Computed values

W3CrN4 (space group C2/m) (at 10 GPa) was studied in PBEsol, where its net moment equals 0.00 μB per atom.
Within WC, cubic perovskite calcium zirconium oxide is found to have a theoretical band gap of 3.29 eV.
Within PBE, a sheet of MnBiSbTe4 is found to have an ionization potential of 4.57 eV.
IrSi (iridium monosilicide) (space group Pm-3m, #221) (in the unit cell of CoSi) was studied in PBEsol (remark: without LO-TO splitting), where its top optical phonon equals 395 cm⁻¹.
NiMnF4 (space group Cmmm, #65) was studied in MACE-MPA-0 (machine-learned potential) (remark: without LO-TO splitting), where its top optical phonon equals 459 cm⁻¹.
Li2SbNbO6 (space group R-3, #148) (+1.5% [0001] uniaxial strain) was studied in MACE-MPA-0 (machine-learned potential) (remark: without LO-TO splitting), where its top optical phonon equals 794 cm⁻¹.
Within r2SCAN, GeCSi6 (space group R3, #146) (-3% biaxial strain parallel to (0001), zero out-of-plane strain) is found to have a mean distance to the nearest neighbour of 2.093 Å, a shortest distance from C to its first shell of neighbours of 1.964 Å and a longest distance from C to its first shell of neighbours of 2.074 Å.
Within r2SCAN, ScP (scandium phosphide) (space group Fm-3m, #225) (in the unit cell of ScAs) (remark: without LO-TO splitting) is found to have a top optical phonon of 244 cm⁻¹.
Within RPBE, WC (tungsten carbide) (space group F-43m, #216) is found to have an elastic constant C44 of 21.06 GPa, a Poisson's ratio (Hill average) of 0.448, a longitudinal speed of sound in a polycrystal of 4.944 km/s, a transverse speed of sound in a polycrystal of 1.522 km/s and an elastic Debye temperature of 218.7 K. Experiment gives WC (P-6m2) a Poisson's ratio of 0.21 (ceramic), a longitudinal speed of sound of 6.89 km/s (ultrasonic), a transverse speed of sound of 4.4 km/s (ceramic, 98.5% dense, sound velocity measurement) and a Debye temperature of 617 K (from elastic constants, per gram-atom of alloy).
rutile palladium dioxide was studied in PW91, where its volume equals 11.1 Å³ per atom.
Within PBEsol, TiAl3O6 (space group R3) (on the lattice of YAl3O6) is found to have a mean distance to the nearest neighbour of 1.922 Å and a mean distance from the Ti site to its 3 nearest neighbours of 2.023 Å.
gamma′-PdFe3N ((001) biaxial strain, ε = +3%) was studied in PBEsol, where its volume equals 11.4 Å³ per atom.
GeSi2N4 (space group P21/m) was studied in MACE-MPA-0 (machine-learned potential), where its energy of formation equals -0.81 eV per atom.
double perovskite Cs2AgInBr6 (space group Fm-3m) was studied in PBEsol (remark: doubtful: the gap is so narrow that the bands may be crossed or inverted), where its theoretical band gap equals 0.10 eV. Experimentally, it has an optical gap of 2.36 eV (powder, diffuse reflectance).
SiO2 (space group Ima2) (+0.5% biaxial strain in the (001) plane) was studied in PBEsol, where its density equals 1.818 g/cm³, its mean distance to the nearest neighbour equals 1.627 Å, its shortest distance from Si to its first shell of neighbours equals 1.621 Å, its longest distance from Si to its first shell of neighbours equals 1.635 Å and its strain normal to the (001) plane equals 0.046 %. Experimentally, unstrained SiO2 (phase not stated) has a density of 2.65 g/cm³ (crystalline).
Within r2SCAN+rVV10, FeCoB2 (space group Pmn21) is found to have a density of states within about 0.2 eV of the Fermi level of 0.446 states/eV per atom, a spin polarisation near the Fermi level of -51.88 % and a largest spin moment on one atom of 1.853 μB.